compound	space group	functional	calculated smallest direct band-gap energy Eg,dir [eV]	expt.
Na2MgSnS4	I-42m	HSE06 hybrid DFT	2.95	-
indium(II) telluride (InTe)	C2/m	HSE06 hybrid DFT	1.58	InTe (tetragonal TlSe-type, I4/mcm): band gap 0.4 eV (77 K, scanning tunnelling spectroscopy)